Computed values

CsSb4F13 (space group I-4, no. 82) by DFT-r2SCAN → direction-averaged hole mass mh (harmonic mean) 6.710 m_0
BiCl3, 2D sheet, lattice parameters set to YCl3 values by DFT-HSE06 → calculated band gap 4.4 eV
ordered W0.5Mo0.5STe (space group P-6m2, no. 187) by DFT-HSE06 → calculated band gap 0.2 eV
ScGaAl4N6 (space group P3m1) by DFT-PBE → E_f -1.2 eV/atom
CsSr2AsCl2 (space group P-6m2, no. 187) by DFT-PBEsol → theoretical density 3.783 g/cc, mean nearest-neighbor separation 3.172 Å, cell parameter a 4.388 Å, c 11.95 Å, average nearest-neighbor distance at the 6-coordinate Cs site 3.392 Å
ScGaO3 (space group R3c, no. 161) by DFT-PBE → cell parameter a 5.229 Å, c 13.96 Å, theoretical density 4.902 g/cc, mean nearest-neighbor separation 1.980 Å
Ge3C (space group P3m1), +1.12% shear strain between [11-20] and [1-100] by GFN1-xTB (tight binding) → DOS within ~0.2 eV of EF 0.106 states/eV per atom, ΔE vs. the undeformed cell 0.234 meV/atom, τ 0.360 GPa
orthorhombic GeS, uniaxially strained by -1% along [010] by rev-vdW-DF2 → calculated minimum direct band gap 1.163 eV; vs experimental value: unstrained GeS (Pnma): smallest direct gap 1.7 eV (single crystal, 20 K, photoreflectance)
Ta2Ti2CN (space group Pm, no. 6) by MACE-MPA-0 (machine-learned potential) → average volume per atom 13 Å³/atom
ordered SnSe0.5S0.5, 2D sheet by DFT (LDA) → mean nearest-neighbor separation 2.611 Å, vertical distance between the top and bottom atoms 2.771 Å, cell parameter a 5.851 Å, length of lattice vector b 5.857 Å, average nearest-neighbor distance at the 5-coordinate Sn site 2.871 Å
Mn3FeNi12 (space group P4/mmm, no. 123), under biaxial strain of +4.5% in the (001) plane by DFT (LDA) → net magnetization 1.1 μ_B/atom
Sr2PbSnO6 (space group P4/mmm, no. 123) by DFT-PBE → average volume per atom 15 Å³/atom